Q: What does DFT-LDA give for the (100) surface of CaMnSi in P4/nmm (9.8 Å film)?
A: The work function φ is 3.4 eV.

Q: What does r²SCAN give for SnPbSe2 in P4/mmm?
A: The D_calc is 7.076 g cm⁻³, the mean nearest-neighbour distance is 3.050 Å, the average distance from Pb to its 6 nearest neighbors is 3.050 Å and the average distance from Sn to its 6 nearest neighbors is 3.050 Å.

Task: estimate the PBE+D3(BJ) result for In4TeSe2S in Pm.
Answer: compression modulus 25 GPa

Q: What does rev-vdW-DF2 give for germanium replacing silicon (site 3 of 4) in TiTaSi4 in Amm2 (doped with 5% germanium)?
A: The density of electronic states g(E) within roughly 0.4 eV on either side of the Fermi level is 0.408 states/eV per atom.

Q: What does GGA-PBE give for HfWCN in P3m1?
A: The density of electronic states g(E) within roughly 0.4 eV on either side of the Fermi level is 0.388 states/eV per atom.

Task: estimate the optB88-vdW result for a (100) slab of Co2Al5 in C2/m (thickness t = 12.6 Å) (remark: doubtful: it includes the strain energy of another functional's geometry).
Answer: surface energy σ 1.5 J m-2

Q: What does PET-OMat-S (machine-learned potential) give for gallium replacing germanium (site 4 of 4) in GeSi2 in Cm (1 in every 12 substituted)?
A: The substitutional energy is 0.3 eV.

Task: estimate the revPBE result for a (110) slab of thortveitite-type Lu2Si2O7 (thickness t = 15.8 Å).
Answer: theoretical band-gap energy 4.4 eV
In the lab, bulk Lu2Si2O7 (C2/m) shows an optical gap of 7.15 eV (10 K, exciton peak in synchrotron VUV luminescence excitation).

Q: What does LDA (VWN) give for YAlO3 in R32?
A: The theoretical band-gap energy is 4.0 eV.

Q: What does GGA-PBE give for Ga4PAs2Sb in Pmm2 (remark: doubtful)?
A: The harmonic mean of the directional hole effective masses is 0.079 m₀.

Q: What does PBE+D3(BJ) give for a thin film exposing the (001) face of Cu (~7 Å thick, outermost Cu replaced by Sn)?
A: The work function φ is 3.9 eV.

Q: What does PBE+D3(BJ) give for a (010) slab of KSb2 in C2/m (thickness t = 6.3 Å)?
A: The ionisation energy is 2.5 eV.